Within BLYP, ordered SrCuSi$_{0.75}$Ge$_{1.25}$ (space group Cm) (remark: doubtful: it includes the strain energy of another functional's geometry) is found to have a formation energy per atom of -0.32 eV atom⁻¹.
Cd$_\text{Au}$ in AuLaS$_2$ (space group R-3m) (1/7 substitution) was studied in r²SCAN, where its M$_{tot}$ per cell equals 0.999 μ_B and its maximum local spin moment equals 0.213 μ_B.
Within LDA, AlCuTi (space group P-6m2) is found to have a N(E) within ~0.2 eV of E$_F$ of 0.826 states/eV per atom and a mean Fermi speed of 2.870 10⁵ m/s.
Within GGA-PBEsol, Ti4Mo3 (space group R-3m) is found to have a bulk modulus B$_0$ of 176 GPa.
Within r²SCAN, Be$_\text{N}$ in CN (space group Pnnm) (6.25% Be doping) is found to have a computed widest band gap in the vicinity of the Fermi level of 2.477 eV and a computed energy gap between occupied and unoccupied states of 0.219 eV.
In$_2$ScYN$_4$ (100) (space group I-4m2) (t$_{film}$ = 11.8 Å) was studied in HSE, where its computed minimum direct band gap equals 2.110 eV.
Within HSE, TaKO$_3$ (11-20) (space group R-3) (t$_{film}$ = 5.4 Å) is found to have a mean nearest-neighbour (NN) spacing of 2.006 angstrom, a vertical distance between the film's topmost and bottommost nuclei of 4.781 angstrom and a closest atom–atom distance of 1.770 angstrom.
MnP-type PdSi (110) (t$_{film}$ = 8.7 Å) was studied in HSE, where its computed E$_{gap}$ equals 0.00 eV. As measured, bulk PdSi (B31, Pnma) has a band gap of 0 eV (a metal, no gap).
The (111) surface of L12 TaRh3 (space group Pm-3m) (6.7 Å film) was studied in r²SCAN, where its mean nearest-neighbour (NN) spacing equals 2.659 angstrom, its vertical distance between the film's topmost and bottommost nuclei equals 4.347 angstrom and its closest atom–atom distance equals 2.644 angstrom.
H$_\text{i}^{0}$ in Cu$_{10}$ZrSr (space group Pmmm) (24-atom simulation cell, with respect to the elemental phases) was studied in PET-OMAD-S (machine-learned potential), where its defect formation energy equals -0.38 eV.
Within GGA-PBEsol, Pd$_\text{Ni}^{0}$ (next to 12 Ni) in Ni$_7$Pd (space group Fm-3m) (32 atoms/cell) is found to have a N(E) within ~0.4 eV of E$_F$ of 1.498 states/eV per atom, a spin polarization near the Fermi level of -62.47 %, a M$_{tot}$ per cell of 18.65 μ_B and a maximum local spin moment of 0.732 μ_B.
AlCoIrTi (110) (space group P4mm) (t$_{film}$ = 10.6 Å) was studied in HSE, where its N(E) within ~0.2 eV of E$_F$ equals 0.285 states/eV per atom.
Within PET-OMat-S (machine-learned potential), NaAsS$_2$ (space group C2/c) is found to have a volume per atom of 23.4 Å³/atom. As measured, NaAsS2 (P21/c) has a volume of 23.00 Å³/atom (diffraction).
In$_2$Mg$_6$N (space group Fm-3m) was studied in HSEsol, where its computed E$_{gap}$ equals 0.00 eV.
Hf3Rh2In3 (space group P31m) was studied in HSE, where its N(E) within ~0.4 eV of E$_F$ equals 0.341 states/eV per atom.
Within r²SCAN, Sn$_3$Pd$_2$Ca$_3$ (space group C2/m) is found to have a volume per atom of 25.0 Å³/atom.